DFT (r2SCAN) gives Ru3Ge4As3 in Im-3m, #229 a volume of 16.3 Å³/atom. DFT (r2SCAN) predicts that Au2V4C2N in P-3m1, #164 has a volume of 11.4 Å³/atom. DFT (r2SCAN) predicts that Sn3AlTi5 in Pnma, #62 has a volume of 18.9 Å³/atom. DFT (r2SCAN) predicts that Ti2BiNaO6 in Amm2, #38 has a volume of 11.9 Å³/atom. DFT (PBEsol) gives Zr4C2PCl2 in P63/mmc, #194 a volume of 17.3 Å³/atom. DFT (r2SCAN) gives Mn2FeRh3Sb2 in P-4m2 a volume of 14.9 Å³/atom. DFT (r2SCAN) gives AlCu2Te3 in Imm2, #44 a volume of 26.6 Å³/atom. DFT (r2SCAN) predicts that Sc2CF2 in P-3m1 has a volume of 12.5 Å³/atom. DFT (r2SCAN) gives IrIn3 in Pnma a volume of 20.9 Å³/atom. hybrid DFT (HSE06) predicts that La2TaO5(OH) in P21 has a volume of 13.9 Å³/atom. DFT (r2SCAN) predicts that CsSc16N16 in Cmmm has a volume of 13.7 Å³/atom. r²SCAN+rVV10 predicts that Zr3Sc4CsN8 in P-6m2, #187 has a volume of 12.9 Å³/atom. DFT (r2SCAN) predicts that GdGe39SbTe8Se31 in P1 has a volume of 26.0 Å³/atom. hybrid DFT (HSE06) predicts that Sc2O3 in Pbcn has a volume of 11.2 Å³/atom. When Sc2O3 (Ia-3) is measured, the volume is 11.89 Å³/atom (296 K, diffraction). vdW-DF3-opt2 predicts that TiZr3Ba8Se2S14 in Cmmm, #65 (without spin polarization) has a volume of 27.1 Å³/atom. DFT (r2SCAN) gives L12 Co3Ta a volume of 11.8 Å³/atom. Measurements on it find a volume of 12.36 Å³/atom (diffraction). DFT (r2SCAN) predicts that Sn3Ac in I4/mmm, #139 has a volume of 30.2 Å³/atom. HSE06+D3 gives PbO in P4/ncc, #130 a volume of 21.6 Å³/atom. Experiment gives PbO (P4/nmm) a volume of 19.67 Å³/atom (182 K, diffraction). DFT (r2SCAN) gives Al4Pt2Li in R-3m, #166 a volume of 15.3 Å³/atom. HSEsol gives Al7Ga8Ag16PrSe32 in P-4, #81 a volume of 24.5 Å³/atom. r²SCAN+rVV10 gives BiO in C2/m, #12 a volume of 22.9 Å³/atom. r²SCAN+U predicts that MoCu2O4 in I-43d, #220 has a volume of 19.9 Å³/atom. r²SCAN+rVV10 gives CdBa2SbP in Cmc21, #36 a volume of 34.0 Å³/atom. DFT (r2SCAN) predicts that NaY2PS2 in P-3m1 has a volume of 22.8 Å³/atom.